Calculations on Fe2Co (space group P-3m1, trigonal) with EAM (force field) yield a volume of 11.5 Å³/atom.
Calculations on NiZrGeAs (100) (space group P4/nmm, tetragonal) (film thickness 5.6 Å) with r2SCAN yield a mean distance to the nearest neighbour of 2.498 Å, a distance between the film's outermost nuclei of 4.164 Å and a shortest distance between two atoms of 2.283 Å.
With AM05, we obtain for the (11-20) surface of Sc4InSnC2 (space group P-6m2) (8.3 Å film) a computed band gap of 0.00 eV.
Calculations on RhMn2NiSe8 (space group C2/m, monoclinic) with rVV10 (remark: not the ground state) yield a net magnetic moment of 0.45 μB/atom.
With HSE06, we obtain for sulfur incorporated on the oxygen sublattice (S_{O}) (next to 2 Ni and 1 Te) in NiTeO4 (space group P2_1/c, monoclinic) (substitution level 1/24) a computed widest gap near the Fermi level of 1.754 eV, a computed gap between filled and empty levels of 1.754 eV, a net spin moment of the cell of 0.000 μB and a largest spin moment on one atom of 1.762 μB.
Calculations on silver incorporated on the mercury sublattice (Ag_{Hg}) in HgZnO2 (space group I-42d, tetragonal) (substitution level 1/8) with HSE06 (remark: doubtful: it includes the strain energy of another functional's geometry) yield a substitution energy of 1.24 eV.
Calculations on La4Ag3Sn (space group I4/mmm) with LDA yield a computed band gap of 0.00 eV.
Calculations on GeSiO4 (space group P-42_1m, tetragonal) with r2SCAN yield a computed smallest direct gap of 3.887 eV.
Calculations on CaY2Ru (space group P4/mmm, tetragonal) with r²SCAN+rVV10 yield a formation energy of -0.22 eV/atom.
Calculations on bismuth incorporated on the niobium sublattice (Bi_{Nb}) in Rb2NbCl6 (space group Fm-3m, cubic) (substitution level 1/4) with vdW-DF3-opt1 (remark: doubtful: the average over energy may be far from the value at the Fermi level itself, and can even change the other way) yield a density of states within about 0.4 eV of the Fermi level of 0.598 states/eV per atom.
With r²SCAN+D3(BJ), we obtain for VSe2H (space group R3m, rhombohedral) an onset of strong absorption (10 per μm) of 1.904 eV, a reflectance at 589 nm of 50.10 %, a refractive index at 589 nm of 5.494, an extinction coefficient at 589 nm of 1.366, a refractive index at 193 nm of 1.129 and an extinction coefficient at 193 nm of 1.742.
In the lab, BiTaO4 (P-1) shows a band gap of 2.77 eV (powder, UV-visible diffuse reflectance). With HISS, we obtain for BiTaO4 (space group P-1, triclinic) a computed widest gap near the Fermi level of 4.667 eV and a computed gap between filled and empty levels of 4.667 eV.